## hexagonal GaN
r2SCAN results
bulk modulus: 197 GPa
measured: bulk modulus 210 GPa (isotropic average of measured elastic constants)

## CaLu3AlSiO9 (P21/c)
r2SCAN results
formation energy: -3.57 eV/atom

## zinc-blende MgSe (F-43m), temperature: 300, mass of: Mg, mass: 79.0
Boltzmann equation in r2SCAN+rVV10, with Mg's mass set to 79 results
mean lattice thermal conductivity at 300 K by the Boltzmann equation in r2SCAN, with one element's mass changed: 16.01 W/(m K)
lattice thermal conductivity in its best direction at 300 K by the Boltzmann equation in r2SCAN, with one element's mass changed: 16.01 W/(m K)
lattice thermal conductivity in its worst direction at 300 K by the Boltzmann equation in r2SCAN, with one element's mass changed: 16.01 W/(m K)
ratio of the best direction's lattice thermal conductivity to the worst's at 300 K by the Boltzmann equation in r2SCAN, with one element's mass changed: 1.00
mean lattice thermal conductivity with one isotope of each element at 300 K by the Boltzmann equation in r2SCAN, with one element's mass changed: 17.05 W/(m K)
mean width of the phonons, as a share of their frequency, at 300 K by the Boltzmann equation in r2SCAN, with one element's mass changed: 0.97 %

## Be₂B₂O₅ (Imm2), (010) face
r2SCAN results
surface energy: 0.86 J/m2

## KSc₃Te₄ (R3̄m), (101̄4) face
r2SCAN results
work function: 3.38 eV

## BaW₆O₁₂ (R3̄), temperature: 300, mass of: Ba, mass: 24.3
Boltzmann equation in r2SCAN, with Ba's mass set to 24.3 results
share of the lattice thermal conductivity that is tunnelling between modes at 300 K by the Boltzmann equation in r2SCAN, with one element's mass changed: 3.74 %
share of the heat-carrying phonons' scattering that is by four-phonon collisions at 300 K by the Boltzmann equation in r2SCAN, with one element's mass changed: 3.2 %
free path beyond which half of the heat is carried at 300 K by the Boltzmann equation in r2SCAN, with one element's mass changed: 75.0 nm
lattice thermal conductivity along a at 300 K by the Boltzmann equation in r2SCAN, with one element's mass changed: 4.93 W/(m K)
lattice thermal conductivity along b at 300 K by the Boltzmann equation in r2SCAN, with one element's mass changed: 4.93 W/(m K)
lattice thermal conductivity along c at 300 K by the Boltzmann equation in r2SCAN, with one element's mass changed: 7.29 W/(m K)

## CuP₂Se (C2/m)
r2SCAN results
volume: 19.3 Å³/atom

## AlTi₄N₃ (P6₃/mmc), spin-orbit: if heavy
r2SCAN results
resistivity at 300 K of a square wire 8 nm wide in r2SCAN, with any correction for spin-orbit coupling: 99.8 μΩ cm